Calculated properties

Task: estimate the r2SCAN result for orthorhombic B6CoMgTa in Pmma, no. 51.
Answer: total magnetic moment per atom 0.00 μB/atom

Task: estimate the r2SCAN+rVV10 result for tetragonal N4NbTa2 in I4/mmm, no. 139.
Answer: volume 11.1 Å³/atom

Q: What does Boltzmann transport at a constant relaxation time (r2SCAN's bands fitted to HSE06's, with spin-orbit coupling) give for Na3P in P213 (temperature: 600, bands: hse06, doping: 21)?
A: The maximum n-type power factor at 600 K (τ = 10 fs) is 3.8 μW/(cm K²), the maximum n-type power factor along the best axis at 600 K (τ = 10 fs) is 3.8 μW/(cm K²), the ratio of the maximum n-type power factor along the best axis to the worst-axis power factor at the same carrier concentration and 600 K is 1.0, the Seebeck coefficient at 600 K and a hole concentration of 10²¹ cm⁻³ in the constant relaxation time approximation is 189 μV/K, the inertial (conductivity) effective mass at 10²¹ holes/cm³ and 600 K is 1.37 mₑ and the hole complexity factor at 600 K and p = 10²¹ cm⁻³ is 5.7.

Q: What does r2SCAN+rVV10 give for tetragonal PtTe4 in P4/m, no. 83?
A: The volume is 28.1 Å³/atom.

Experiment gives AlNbO4 (C2/m) a thermal conductivity of 2 W/(m K) (polycrystal, 90.6% dense, 298 K, laser flash with DSC heat capacity).
Q: What does Boltzmann equation in r2SCAN give for tetragonal AlNbO4 (aluminum niobate) in I4_1md, no. 109 (temperature: 300)?
A: The average κL (r2SCAN, 300 K) is 6.4 W/(m·K), the 300 K lattice thermal conductivity (LTC) in the lowest-κ direction from r2SCAN Boltzmann transport calculations is 5.28 W/(m·K), the κL,max/κL,min at room temperature (r2SCAN, BTE) is 1.31, the mean fractional phonon linewidth at room temperature from r²SCAN Boltzmann transport calculations is 3.53 % and the Wigner coherence term as a fraction of the total lattice thermal conductivity at room temperature (r2SCAN, Boltzmann transport) is 10.48 %.

Task: estimate the r2SCAN+U result for Cu5O2(AsO4)2 in P-1.
Answer: mass density 5.30 g/cm³ and signed distance to the hull of all other phases (positive above) 8 meV atom⁻¹

Q: What does r2SCAN give for CaAl3C3 in P63/mmc?
A: The minimum principal-axis plasma energy ħω_p,min is 2.75 eV, the principal plasma energy ratio ħω_p,mid/ħω_p,max is 0.98, the solar absorptance αs (flat surface) is 63 %, the visible light transmittance of a film 200 nm thick is 8 %, the plasmonic FOM (−Re ε/Im ε) at 555 nm is 0.00 and the reflectance R at λ = 555 nm is 15 %.

Q: What does r2SCAN+rVV10 give for OsV2N6H6 in P63/mcm?
A: The heat of formation is -0.53 eV per atom.

Task: estimate the r2SCAN result for YThO2N in Ibca.
Answer: total magnetic moment per atom 0.00 μB/atom

Task: estimate the Boltzmann equation in PET-MAD, on a structure that the potential relaxed and DFT didn't result for CuBe2BS4 in I-42m (temperature: 300).
Answer: κC/(κP + κC) at room temperature (phonon BTE, ML potential) 1.09 %, fractional four-phonon scattering rate Γ4/Γ_tot of heat-carrying phonons at room temperature from the Boltzmann transport equation (BTE) using an ML interatomic potential 7.4 %, thermal-conductivity-weighted median phonon mean free path at room temperature from the BTE with a machine-learning interatomic potential 187.0 nm, 300 K lattice thermal conductivity (LTC) along a from the Peierls–Boltzmann equation using a machine-learned potential 18.92 W/(m·K), BTE-calculated LTC along the b axis at room temperature using a machine-learning force field (MLFF) 18.92 W/(m·K) and κL,c(300 K) from MLIP + phonon BTE 18.66 W/(m·K)

Experiment gives AlBr3H2S (P-3m1) a density of 2.81 g/cm³ (X-ray density).
Q: What does r2SCAN+rVV10 give for monoclinic AlBr3H2S in P2_1, no. 4?
A: The mass density is 3.01 g/cm³ and the E_coh is 3.10 eV per atom.

Q: What does Meep, on r2SCAN+U with the gap of HSE06 give for Bi2NiMnO6 in P21/c?
A: The wire grid polarizer contrast ratio at 365 nm is 9.4 dB and the WGP transmission T (λ = 365 nm) is 82 %.

Task: estimate the PBEsol result for orthorhombic N2O22W9 in Cmmm, no. 65.
Answer: total magnetic moment per atom 0.00 μB/atom

Q: What does r2SCAN give for rhombohedral IrNdOs3Sb12 in R-3, no. 148?
A: The bulk elastic modulus is 112 GPa.

Task: estimate the r2SCAN result for tetragonal MoRe2Ti in I4/mmm, no. 139.
Answer: bulk elastic modulus 289 GPa

Measurements on PtS (P42/mmc) find a volume of 18.36 Å³/atom (diffraction).
Q: What does HSE06 give for tetragonal PtS (platinum(II) sulfide) in P4_2/m, no. 84?
A: The volume is 17.1 Å³/atom.

Q: What does HSE06 give for monoclinic AuO3Sr2 in C2/m, no. 12?
A: The calculated smallest direct band-gap energy Eg,dir is 2.17 eV and the calculated band-gap energy (incl. SOC) is 1.97 eV.

Task: estimate the AMSET, without screening, in r2SCAN with spin-orbit coupling result for MgHg3As16 in P-1 (temperature: 600, carriers: electrons, doping: 19).
Answer: μe (AMSET, 600 K) 53 cm2/V·s, AMSET thermopower at n = 10¹⁹ cm⁻³ and T = 600 K -401 μV/K and AMSET power factor at 600 K and optimal electron doping 31.6 μW/(cm K²)

Q: What does r2SCAN give for hexagonal N2TaV in P-6m2, no. 187?
A: The mass density is 11.10 g/cm³, the signed distance to the hull of all other phases (positive above) is 70 meV atom⁻¹, the E_coh is 6.84 eV per atom and the DOS(EF) is 0.05 per eV per atom.

Q: What does r2SCAN+rVV10 give for a (001)-oriented surface of orthorhombic ordered ZnSb0.5As0.5 in P2_12_12_1, no. 19?
A: The E_surf is 0.57 J/m².

Task: estimate the r2SCAN result for a (10-1)-oriented surface of monoclinic B6Nb5Ni2Tc in Cm, no. 8 (without spin polarization).
Answer: E_surf 3.40 J/m²

Q: What does r2SCAN give for cubic Cr3GaGeV3 in Ia-3, no. 206?
A: The mean linear thermal expansion coefficient at room temperature within the full quasi-harmonic approximation (r2SCAN) is 12.5 10⁻⁶/K and the degree of cancellation of the positive thermal expansivity contribution by negative-γ phonon modes at room temperature (r2SCAN meta-GGA) is 0.00 %.

Task: estimate the r2SCAN result for a (11-1)-oriented surface of monoclinic B3BeMn in P2_1/m, no. 11 (without spin polarization).
Answer: work function Φ 5.19 eV

Q: What does Boltzmann equation in PET-MAD, on a structure that the potential relaxed and DFT didn't, with Cs's mass set to 39.1 give for CsZn2GaSiAs2S2 in P3m1 (temperature: 300, mass of: Cs, mass: 39.1)?
A: The wave-like tunneling fraction of κL at room temperature from the Boltzmann transport equation with a machine learning potential and one element's atomic mass altered is 1.53 %, the 4ph share of the total scattering rate of heat-carrying phonons at room temperature (phonon BTE with an ML potential, mass substitution on one element) is 7.3 %, the κ-weighted median phonon MFP at room temperature with mass substitution on one element (Boltzmann transport, ML force field) is 40.1 nm, the a-axis lattice thermal conductivity at room temperature (BTE, machine-learned potential, atomic mass of one element modified) is 9.03 W/(m·K), the lattice thermal conductivity along the b axis at room temperature from the Boltzmann transport equation using a machine-learning potential with the atomic mass of one element changed is 9.03 W/(m·K) and the lattice thermal conductivity along the c axis at room temperature (BTE, machine-learning potential) with the atomic mass of one element changed is 3.72 W/(m·K).

Q: What does r2SCAN give for ScAl3O6 in Cm?
A: The electronic part of the relative permittivity at the r²SCAN level is 3.28.

Q: What does r2SCAN give for a (001)-oriented surface of orthorhombic CoSbS (cobalt antimony sulfide) in Pbca, no. 61 (without spin polarization)?
A: The E_surf is 0.79 J/m².

In the lab, Si (phase not stated) shows a smallest direct gap of 3.4 eV (4 K).
Q: What does r2SCAN give for type-II clathrate silicon in Fd-3m, no. 227?
A: The calculated smallest direct band-gap energy Eg,dir is 1.54 eV.

Q: What does r2SCAN+rVV10 give for trigonal Bi2K3S6Sc in P-3m1, no. 164?
A: The bulk elastic modulus is 48 GPa.

Measurements on FePd3 (Cu3Au type, Pm-3m) find an ordered moment of 2.73 μB (for Fe, 300 K, neutron diffraction and magnetization) and a saturation moment per atom of 1.1 μB (atomically ordered, low temperature).
Task: estimate the r2SCAN result for rhombohedral FePd3 in R-3m, no. 166.
Answer: site magnetic moment (max.) 3.57 μB, magnetic polarization J 0.88 T, magnitude of the spin polarization at the Fermi level 51 % and energy gain of the FM state over the most stable alternative spin configuration 82 meV per magnetic atom

Task: estimate the r2SCANh, of the electrons alone, at long wavelengths result for monoclinic O7PbTi3 in P2_1/m, no. 11.
Answer: Δn 0.079 and refractive index n 2.357

As measured, TiO2 (Pbcn) has a density of 4.37 g/cm³ (srilankite). As measured, TiO2 (anatase, I41/amd) has a smallest direct gap of 3.5 eV.
Q: What does HSE06 give for titanium dioxide-II?
A: The calculated smallest direct band-gap energy Eg,dir is 4.30 eV and the mass density is 4.37 g/cm³.

Q: What does r2SCAN give for orthorhombic CaH3Ir in Cmcm, no. 63?
A: The total magnetic moment per atom is 0.00 μB/atom.